DFT results

When monoclinic Gd2Ni5Cu8Al4 intermetallic (C2/m) is calculated with DFT-r2SCAN, the atomic volume is 14 A^3/atom. When Ca2Mn2AsCl5 (P-4m2) is calculated with r2SCAN+U+rVV10, the atomic volume is 27 A^3/atom. When monoclinic cesium sodium manganese fluoride (Cs2NaMnF6) (C2/m) is calculated with r2SCAN+U, the atomic volume is 17 A^3/atom. When CsMoCl4 (Cmcm) is calculated with r2SCAN+U+rVV10, the atomic volume is 31 A^3/atom. We ran DFT-r2SCAN on La2Zn8Al9 (R-3m) and found that its atomic volume is 18 A^3/atom. When rhombohedral Tl6AsCl3 (R-3c) is calculated with r2SCAN+rVV10, the atomic volume is 32 A^3/atom. We ran r2SCAN+rVV10 on monoclinic FeGe2I6 (C2/m) and found that its atomic volume is 36 A^3/atom. We ran LAK on tetragonal potassium barium magnesium phosphide (KBaMg3P3) (P4/nmm) and found that its atomic volume is 24 A^3/atom. When tetragonal cerium iron phosphide (CeFe2P2) (I4/mmm) is calculated with r2SCAN+rVV10, the atomic volume is 15 A^3/atom. When hexagonal magnesium fluoride (MgF2) (P63/mmc) is calculated with DFT-PBE, the atomic volume is 35 A^3/atom. In experiments on MgF2 (P42/mnm), the volume is 10.87 Å³/atom (diffraction). When PaGe2Si (P42/mmc) is calculated with DFT-r2SCAN, the atomic volume is 19 A^3/atom. When triclinic Cs4Cd2I3Br5 (P1) is calculated with r2SCAN+rVV10, the atomic volume is 43 A^3/atom.